DFT results

HSE06@PBE gives AgAsO2 (space group C2) (+1.5% uniaxial strain along [001]) a calculated band gap of 3.55 eV.
MACE-MPA-0 (machine-learned potential) predicts that CaCu$_{2}$SnSe$_{4}$ (space group I$\bar{4}$, no. 82) (remark: without LO-TO splitting) has a highest optical phonon frequency at Γ of 208 cm^-1.
DFT (PBEsol) predicts that a 2D sheet of FeGaO$_{2}$Cl$_{2}$ has a magnetic moment of 0.00 μ_B/atom.
DFT (PBE) predicts that Cr2Mn3Fe (space group Amm2) has a max. atomic spin moment m$_{s}$ of 0.120 Bohr magnetons.
DFT (PBE) gives Na$_{6}$SbBi (space group P$\bar{6}$m2, no. 187) (+1% uniaxial strain along [1-100], other dimensions held) a nearest-neighbor distance averaged over all atoms of 3.164 Å, a minimum distance from Na to its nearest neighbors of 3.144 Å and a d$_{max}$ from Na to its first coordination shell of 3.576 Å.
DFT (PBEsol) gives ScInO$_{3}$ (space group P6$_{3}$/mmc, no. 194) (+1.5% biaxial strain in the (10-10) plane) a volume per atom of 13.0 Å3/atom.
HSE06@PBE predicts that a 2D sheet of BiSbS$_{3}$ (+1.6% biaxial strain in its plane) (remark: doubtful) has a VBM depth below vacuum of 6.63 eV.
vdW-DF-C09 predicts that ZrWMo (space group Imma, no. 74) (+0.5% biaxial strain in the (001) plane) has a DOS within ~0.2 eV of E$_{F}$ of 0.508 states/eV per atom, an E$_{strain}$ of 0.801 meV/atom and a mean in-plane stress σ$_{∥}$ (positive = tensile) of 1.368 GPa.
SevenNet-0 (machine-learned potential) predicts that NiAgCu$_{2}$In$_{2}$ (space group P$\bar{6}$m2, no. 187) (at 4.5 GPa) has a volume per atom of 15.5 Å3/atom.
PET-OMAD-S (machine-learned potential) gives AgCuAl (space group C2/m, no. 12) (+1.5% biaxial strain in the (001) plane) a volume per atom of 14.4 Å3/atom.
PET-OMat-S (machine-learned potential) predicts that PbMgSSe (space group Pmm2, no. 25) has a volume per atom of 31.1 Å3/atom.
DFT (PBE) predicts that Cr$_{3}$Rh$_{2}$Sn$_{2}$ (space group P6$_{3}$/mmc, no. 194) has a magnetic moment of 0.02 μ_B/atom.
r2SCAN meta-GGA predicts that PdPb$_{2}$ (space group I4/mcm, no. 140) has a cell parameter a of 6.934 Å, a unit cell dimension c of 5.914 Å, a density of 12.16 g/cc, a nearest-neighbor distance averaged over all atoms of 2.977 Å, a minimum distance from Pb to its nearest neighbors of 2.987 Å and a d$_{max}$ from Pb to its first coordination shell of 3.724 Å. When it is measured, a = 6.849, c = 5.833 Å (CuAl2 type, X-ray diffraction).
DFT (PBE) predicts that a 2D sheet of TiSn$_{2}$Se$_{6}$ (-1.5% uniaxial strain along a shortest lattice vector) has an electron work function of 5.65 eV.
PBE0@PBE gives a sheet of GaS a conduction band minimum below the vacuum level of 3.18 eV.
DFT (PBE) gives NiAs-type CrTe (no spin) a volume per atom of 18.7 Å3/atom. In experiments on CrTe (P63/mmc), the volume is 21.31 Å³/atom (diffraction).